| Compound | Space group | Case | Functional | Remark | Result | experiment |
|---|---|---|---|---|---|---|
| InCu3O2 | No. 166 | - | GGA-PBEsol | - | mean atomic volume 15.2 Å³/atom | - |
| ordered PtGe0.5Si0.5 | No. 11 | substitutional Zn impurity at the Pt site (site 2 of 2), 6.25% Zn | GGA-PBEsol | - | a-axis lattice constant 5.617 Å; b-axis length 3.674 Å; unit-cell parameter c 6.049 Å; mean distance between the dopant and its 10 nearest neighbours 2.723 Å; change in average atomic volume 0.300 % | - |
| Ni2Cu5 | C2/m | (100) surface, 8.2 Å film | GGA-PBE | - | N(E) within ~0.2 eV of E_F 0.640 states/eV per atom | - |
| SnCuO2 | P4mm | Mg substituting for Cu, 1 in 8 | LDA | doubtful | N(E) within ~0.4 eV of E_F 0.379 states/eV per atom | - |
| ordered InSe0.5S0.5 | No. 156 | ultrathin sheet, 3 layers | optB88-vdW | - | cleavage energy E_cl 0.34 J/m2 | - |
| normal spinel Mg2TiO4 | - | neutral Mg vacancy, 28-atom cell | r²SCAN | - | net μ_spin per cell 2 Bohr magnetons; largest on-site spin moment 0.327 Bohr magnetons | - |
| RhPt2 | No. 164 | under +1.5% of biaxial strain in the (0001) plane ({111} on the underlying cubic axes) | r²SCAN | - | N(E) within ~0.4 eV of E_F 1.567 states/eV per atom | - |
| PbCaZrTiO6 | No. 82 | - | AM05 | doubtful | conduction-band effective mass 0.97 m0 | - |
| zinc-blende InSb | F-43m | (110) surface, 14.1 Å film | GGA-PBE | - | calculated E_g (direct) 0.404 eV | bulk InSb (F-43m): band gap = 0.16 eV |
| GeSb2Se4 | No. 160 | - | LAK | - | calculated E_g (direct) 0.379 eV | - |
| YAlO3 | No. 167 | - | GGA-PBEsol | - | mean atomic volume 10.0 Å³/atom | YAlO3 (P63/mmc): volume = 12.34 Å³/atom (diffraction) |
| In2GaAlAs2P2 | P1 | Pb substituting for In (site 1 of 4), 1 in 8 | GGA-PBE | doubtful: it includes the strain energy of another functional's geometry | substitutional energy 1.36 eV | - |
| diamond cubic Si | Fd-3m | (111) surface, 9.4 Å film, hydrogen-capped | revPBE | - | electron affinity χ 3.62 eV | - |
| D019 Mg3Sn | - | - | MACE-MPA-0 (machine-learned potential) | - | compression modulus 42 GPa | - |
| InBP2 (11-20) surface | No. 156 | 3.6 Å film | LDA | - | electron affinity χ 4.61 eV | - |
| B20 NiSi | P213 | (001) surface, 4.5 Å film | SevenNet-l3i5 (machine-learned potential) | - | γ_surf 0.90 J/m2 | - |